Task: estimate the SevenNet-l3i5 (machine-learned potential) result for a neutral Rb-site vacancy (next to 4 F and 2 H) in F₂H₂KRb₃ [I4/mmm] (relative to the pure elements, supercell of 32 atoms).
Answer: formation energy E_f 2.2 eV

Task: estimate the PBEsol result for a neutral Si-on-C antisite (next to 1 Hf and 3 Si) in HfSi4C5 [I-4] (40-atom cell, from the pure elements).
Answer: formation energy E_f 2.9 eV

Task: estimate the PBE result for a neutral Hf self-interstitial in HfNb₂O₈Zr [I-42m] (24 atoms/cell).
Answer: density of states within about 0.4 eV of the Fermi energy 0.237 states/eV per atom

Task: estimate the PBE result for NaPd3O4 [Pm-3n].
Answer: cell length a 5.728 angstrom
When NaPd3O4 (Pm-3n) is measured, a = 5.648 Å (cubic NaPt3O4 type, powder, diffraction).

Q: What does PBEsol give for Pt substituting for Co in CsCl-type SiCo [Pm-3m] (1 in 16) (remark: doubtful)?
A: The density of states within about 0.4 eV of the Fermi energy is 0.710 states/eV per atom, the spin polarization around the Fermi energy is -36.17 % and the M_tot per cell is 7.945 μB.

Q: What does r2SCAN+D3(BJ) give for a (001)-oriented aluminum surface (16.1 Å thin film)?
A: The surface energy γ is 1.4 J m-2.
When Al (Fm-3m) is measured, the mean surface energy is 1.1 J/m² (300 K, approximate).

Q: What does revPBE give for a (001)-oriented AlNb₄Te₈ surface [F-43m] (16.9 Å thin film)?
A: The calculated band gap is 0.0 eV.

Q: What does LDA give for MoSSe₃W [P3m1]?
A: The calculated largest spacing between adjacent energy levels near the Fermi level is 0.752 eV and the calculated electronic gap between occupied and empty levels is 0.752 eV.

Task: estimate the MACE-MPA-0 (machine-learned potential) result for GaIn₅N₆ [Cm].
Answer: formation energy from the elements 0.0 eV per atom

Q: What does PBEsol give for In on the Ge site (site 3 of 11) in Ge₁₁Si [P1] (1-in-22 replacement)?
A: The cell length a is 4.030 angstrom, the lattice constant b is 6.939 angstrom, the c lattice constant is 10.68 angstrom, the mean distance between the dopant and its 4 nearest neighbours is 2.560 angstrom and the ΔV_atom/V_atom is 1.740 %.

Task: estimate the MS2 result for sodium tellurite [P-3] (remark: doubtful: it includes the strain energy of another functional's geometry).
Answer: formation energy from the elements -1.6 eV per atom
In experiments on Na2TeO3 (P21/c), the formation enthalpy is -1003 kJ/mol.

Task: estimate the SevenNet-0 (machine-learned potential) result for P on the C site in CHf₂N [R-3m] (1-in-7 replacement).
Answer: energy of substitution 0.8 eV

Q: What does WC give for a (110)-oriented Al₂CuNi surface [P4/mmm] (6.2 Å thin film)?
A: The density of states within about 0.2 eV of the Fermi energy is 0.424 states/eV per atom.

Task: estimate the PBE0 result for AlB₅GaInN₈ [Pm].
Answer: calculated band gap 4.7 eV

Q: What does PBEsol give for a neutral Sn-on-Ge antisite defect (next to 4 Si) in Ge₅Si₂Sn [P3m1] (relative to the pure elements, supercell of 32 atoms)?
A: The formation energy E_f is 0.3 eV.

Task: estimate the LDA result for Pb6Se2STe3 [Cm] (remark: doubtful).
Answer: conduction-band effective mass 0.13 m_0

Task: estimate the rVV10 result for Al₈GeP₇ [Cm] (closely spaced dopants) (remark: doubtful: it includes the strain energy of another functional's geometry).
Answer: defect–defect interaction energy (negative if attractive) -0.644 eV

Q: What does PBEsol give for the (100) surface of SrCaTi2O6 [I-42m] (5.4 Å film)?
A: The CBM depth below vacuum is 2.4 eV.

Q: What does PBEsol give for Al₃PSb₂ [Cmc2₁]?
A: The cell length a is 12.51 angstrom, the lattice constant b is 7.222 angstrom, the c lattice constant is 6.854 angstrom, the D_calc is 3.812 g/cc, the mean nearest-neighbor separation is 2.469 angstrom and the closest atom–atom distance is 2.374 angstrom.

Q: What does PBEsol give for a (100)-oriented BiCuOTe surface [P4/nmm] (8.0 Å thin film)?
A: The CBM depth below vacuum is 3.7 eV.

Q: What does GLLB-SC give for NaInO2 [R-3m]?
A: The calculated min. direct gap is 4.279 eV.
Measurements on NaInO2 (R-3m) find a band gap of 3.9 eV (rhombohedral delafossite, powder, diffuse reflectance spectroscopy).

Task: estimate the PBEsol result for a (11-20)-oriented Al₃GaN₄ surface [P3m1] (6.3 Å thin film).
Answer: CBM depth below vacuum 3.4 eV

Task: estimate the PBEsol result for a neutral Sb-on-Fe antisite defect in half-Heusler FeSbTa (relative to the pure elements, supercell of 24 atoms).
Answer: formation energy E_f 8.8 eV

Task: estimate the LDA result for O on the N site (next to 2 Al and 4 Ga) in Al₂GaN₃ [I4/mmm] (1-in-15 replacement) (remark: doubtful: it includes the strain energy of another functional's geometry).
Answer: energy of substitution -0.8 eV